DFT results

gallium aluminum sulfide Ga2Al3S8 [C2/m, monoclinic]; r2SCAN (remark: without LO-TO splitting); top zone-centre optical mode 415 cm^-1
BeZnSnSiP4 [I-4]; PBEsol; me* 0.29 m₀
strontium tin fluoride SrSnF6 [R-3m, rhombohedral]; r2SCAN+rVV10; computed Eg (direct) 5.797 eV
Zn2Pb3Se2Te3 [Cm, monoclinic]; r2SCAN; elastic Debye temperature θD 136.1 K
molybdenum carbide Mo2C [P-31m, trigonal]; HSE06; DOS near EF (about ±0.2 eV) 0.490 states/eV per atom
potassium rhodium selenide KRhSe2 [R-3m, rhombohedral], fixed RbRhSe2 cell; r2SCAN; average nearest-neighbour interatomic distance 2.749 angstrom; mean distance between the potassium site and the 6 closest atoms 3.336 angstrom
La4Ag2O [I4/mmm]; WC; ΔEf -0.9 eV per atom
V2NP [P6_3/mmc, hexagonal]; HSE06; frequency of the lowest Γ-point optical mode (negative values denote imaginary frequencies) 138.8 cm^-1
hexagonal-diamond Ge [P63/mmc], +2.4% biaxial strain in the (11-20) plane; PBEsol; strain energy Es 12.35 meV/atom; mean in-plane stress σ∥ (positive = tensile) 3.473 GPa
CsK3S2 [P-4m2]; HSE06; computed electronic band gap 2.9 eV
Cu-In-Sn compound CuInSn [R-3m, rhombohedral]; PET-MAD-S 1.6 (machine-learned potential); VRH shear modulus G 20.52 GPa; Young's modulus (Voigt–Reuss–Hill average) 55.51 GPa; single-crystal elastic constant C11 89.09 GPa; single-crystal elastic constant C12 47.27 GPa; single-crystal elastic constant C13 52.03 GPa; single-crystal elastic constant C33 84.13 GPa
hafnium tin oxide HfSnO4 [Cmmm, orthorhombic]; PBEsol on HSE06 bands + spin-orbit coupling; isotropic average of the electron mobility at T = 300 K 187.0 cm2/V·s
Ag2CO3 [P21/m]; HSE06; computed electronic band gap 2.0 eV; vs experimental value: optical gap = 2.36 eV (from a Tauc plot for an indirect gap, at an unstated temperature, by diffuse reflectance, on a powder)
zirconium niobium silicide ZrNbSi2 [P2_1/m, monoclinic]; HSE06; cell volume per atom 16 Å3/atom
calcium magnesium antimonide CaMg2Sb2 [P-3m1, trigonal], at 4 GPa; HSE06@PBE; computed electronic band gap 1.2 eV
Hf-Au-Zn compound HfAu2Zn [P4/mmm, tetragonal]; LDA+SOC; DOS near EF (about ±0.2 eV) 0.602 states/eV per atom
Ti-Ni-Pd compound TiNiPd2 [P4/mmm, tetragonal]; r2SCAN; theoretical density 9.691 g/cc; average nearest-neighbour interatomic distance 2.676 angstrom; average distance d_avg from Ni to the 12 nearest atoms 2.685 angstrom; average distance d_avg from Pd to the 12 nearest atoms 2.685 angstrom
lead cadmium tin selenide Pb2CdSnSe4 [R3m, rhombohedral], under uniaxial strain of +1.6% in the [0001] direction, other dimensions fixed; PBEsol (remark: without LO-TO splitting); top zone-centre optical mode 154 cm^-1
MoSeTe [P-3m1, trigonal], fixed ZrSeTe cell; rVV10; frequency of the lowest Γ-point optical mode (negative values denote imaginary frequencies) 14.98 cm^-1
V3PtS3Se5 [P3m1], on the lattice of Sn3PtS3Se5; PBEsol+DMFT; maximum long-time d-shell magnetic moment in the paramagnetic phase 1.481 Bohr magnetons; largest unscreened (instantaneous) d-shell local moment 2.149 Bohr magnetons; quasiparticle mass enhancement 2.510
Ni-Cu-Sn compound Ni2CuSn [I4/mmm, tetragonal], biaxially strained by -1% in the (001) plane; SCAN+rVV10; computed electronic band gap 0.0 eV
titanium tantalum antimonide TiTaSb [I4/mmm, tetragonal], sheared by +5.4% between the [001] and [110] axes; HSE03; computed electronic band gap 0.0 eV
LiNbO2 [P63/mmc]; r2SCAN; static dielectric constant ε0 15
sodium scandium chloride Na2ScCl5 [P4/mmm, tetragonal]; PET-OMat-S (machine-learned potential) (remark: doubtful: the cell is unstable against strain in DFT); single-crystal elastic constant C11 28.02 GPa; single-crystal elastic constant C12 3.39 GPa; single-crystal elastic constant C13 0.85 GPa; single-crystal elastic constant C33 61.62 GPa; single-crystal elastic constant C44 -22.33 GPa